First-principles data

Formula & Space group & System & lab value & Functional & Remark & Result \\
\hline
InSrLi3Te4 & P-43m & - & - & PBE & - & density 3.925 g/cm³; mean distance to the nearest neighbour 2.898 Å; lattice constant a 6.771 Å; mean distance from the In site to its 4 nearest neighbours 2.830 Å \\
TiPtNi$_{2}$Si$_{4}$ & Pm, No. 6 & at 5 GPa & - & r²SCAN & doubtful: the average over energy may be far from the value at the Fermi level itself, and can even change the other way & density of states within about 0.2 eV of the Fermi level 0.515 states/eV per atom \\
Ga$_{4}$PAsSb$_{2}$ & P1, No. 1 & uniaxial strain ∥ [100]: +1.5% & - & PBE & - & lattice constant a 7.352 Å; lattice constant b 8.379 Å; lattice constant c 8.386 Å; density 4.982 g/cm³; mean distance to the nearest neighbour 2.501 Å; shortest distance from Ga to its first shell of neighbours 2.413 Å \\
MoRuN$_{2}$ & P3m1, No. 156 & at 10 GPa & - & r²SCAN & - & lattice constant a 2.861 Å; lattice constant c 11.11 Å; density 9.495 g/cm³; mean distance to the nearest neighbour 2.067 Å; shortest distance from N to its first shell of neighbours 1.949 Å; longest distance from N to its first shell of neighbours 2.269 Å \\
Ge$_{9}$Si$_{2}$C$_{5}$ & Pm, No. 6 & at 4 GPa & - & GFN1-xTB (tight binding) & - & volume 16.8 Å³ per atom \\
Hf$_{3}$ZrO$_{8}$ & P$\bar{4}$2m, No. 111 & uniaxial strain ∥ [001]: -1% & - & GLLB-SC & - & mean electron mass 1.15 electron masses \\
Sn2PbSi2 & R3m & - & - & PW91 & - & density of states within about 0.2 eV of the Fermi level 0.115 states/eV per atom \\
TiWTaC$_{3}$ & C2/c, No. 15 & - & - & PW91 & doubtful: it includes the strain energy of another functional's geometry & energy of formation -0.55 eV per atom \\
AuTlTe$_{2}$ & I$\bar{4}$m2, No. 119 & using the AgTlTe$_{2}$ cell parameters & - & PBEsol & - & mean Fermi velocity 7.688 10⁵ m/s \\
MoN & P6$_{3}$mc, No. 186 & - & - & PBEsol & - & lowest optical phonon at the zone centre (negative if imaginary) 97.40 cm⁻¹ \\
rock-salt InN & Fm$\bar{3}$m, No. 225 & (001)-plane biaxial strain: -1.5% & InN (F-43m): highest zone-centre phonon = 457 cm⁻¹ (film, Raman scattering) & SevenNet-0 (machine-learned potential) & without LO-TO splitting & top optical phonon 332 cm⁻¹ \\
La$_{2}$AuGe$_{3}$Si$_{3}$ & Amm2, No. 38 & at 1 GPa & - & PBE & - & density of states within about 0.2 eV of the Fermi level 0.304 states/eV per atom \\
ScSbSTe$_{2}$ & R3m, No. 160 & using the InSbSTe$_{2}$ cell parameters & - & PBE+D3(BJ) & - & mean electron mass 0.35 electron masses \\
infinite-layer CaCuO$_{2}$ & - & - & - & r²SCAN & - & density of states within about 0.2 eV of the Fermi level 0.166 states/eV per atom; mean Fermi velocity 6.947 10⁵ m/s \\
W$_{3}$Ge$_{2}$Si$_{4}$ & Cm, No. 8 & (001)-plane biaxial strain: +2.25% & - & PET-OMat-S (machine-learned potential) & - & volume 14.7 Å³ per atom \\
Cd2MnVO6 & Cmcm & - & - & PBE+U & - & lattice constant a 8.804 Å; lattice constant b 13.11 Å; lattice constant c 5.577 Å \\
W$_{3}$MoTe$_{8}$ & Pm, No. 6 & uniaxial strain ∥ [001]: +2.25% & - & PBE+D3(BJ) & - & density of states within about 0.4 eV of the Fermi level 0.302 states/eV per atom; energy relative to the unstrained cell 1.241 meV/atom; uniaxial stress, positive in tension 0.572 GPa \\
FeNi$_{3}$GaAl$_{3}$ & P4mm, No. 99 & - & - & PET-OMat-S (machine-learned potential) & - & energy of formation -0.51 eV per atom \\
PdCo$_{3}$Ge$_{2}$Si$_{2}$ & Pm, No. 6 & - & - & PBE & - & mean distance from the Co site to its 10 nearest neighbours 2.568 Å \\
Tl$_{2}$Te$_{5}$ & I4/m, No. 87 & - & - & RPBE & - & shear modulus (Hill average) 8.50 GPa; Young's modulus (Hill average) 19.82 GPa; elastic constant C11 20.54 GPa; elastic constant C12 -0.99 GPa; elastic constant C13 6.22 GPa \\
Sc3InN4 & Pm-3m & - & - & LDA & - & volume 11.2 Å³ per atom \\
L11 PtCu & - & (0001)-plane biaxial strain: -1% & - & MEAM (force field) & doubtful: it relaxed to a cell whose proportions differ from the given one's by over 8% & energy relative to the unstrained cell 2.948 meV/atom; mean in-plane stress, positive in tension -3.517 GPa \\
BaSrHf2O6 & #123 & - & - & TPSS & - & calculated smallest direct gap 4.023 eV \\
Ge$_{3}$Si & R$\bar{3}$m, No. 166 & (0001)-plane biaxial strain: +1% & - & PET-MAD-S 1.6 (machine-learned potential) & - & lowest optical phonon at the zone centre (negative if imaginary) 53.38 cm⁻¹ \\